Computed values

Crystal & Space group & System & Method & Remark & Result & observed \\
\hline
cubic Ca$_{2}$LaFeO$_{6}$ & Fm-3m, no. 225 & - & SCAN & not the ground state & volume 13.6 Å³/atom & - \\
monoclinic ZnN$_{6}$ & P2$_{1}$/c, no. 14 & +1% biaxial strain in the (100) plane & r2SCAN+D3(BJ) & - & lattice constant a 3.432 Å; lattice constant b 16.27 Å; lattice constant c 7.383 Å; density 2.597 g/cm³; mean distance to the nearest neighbour 1.278 Å; shortest distance from Zn to its first shell of neighbours 1.976 Å & ZnN6 (P21/c): a = 3.459, b = 16.261 Å (experimental cell quoted from ICSD 430428, on the paper's own axes) \\
orthorhombic ordered Ge$_{0.3}$Si$_{0.7}$ & Imm2, no. 44 & - & DFT (LDA) & doubtful: the gap is so narrow that the bands may be inverted & hole mass (harmonic mean over directions) 0.184 m_e & - \\
tetragonal ZrVSn & I4/mmm, no. 139 & - & PET-OMat-S (machine-learned potential) & - & energy of formation -0.29 eV/atom & - \\
rhombohedral ordered BeS$_{0.2}$Te$_{0.8}$ & R3m, no. 160 & -1% biaxial strain in the (10-10) plane & HSEsol & - & computed smallest direct gap 2.620 eV & - \\
Mg4ZnCu3 & P4/mmm & - & DFT-PBEsol & - & computed band gap 0.00 eV & - \\
tetragonal TaPO$_{5}$ & P4/nmm, no. 129 & on the lattice of TaSbO5 & DFT-r2SCAN & - & static permittivity 24.7 & - \\
trigonal KIrTe$_{2}$ & P-3m1, no. 164 & - & DFT-r2SCAN & without LO-TO splitting & top optical phonon 179 cm-1 & - \\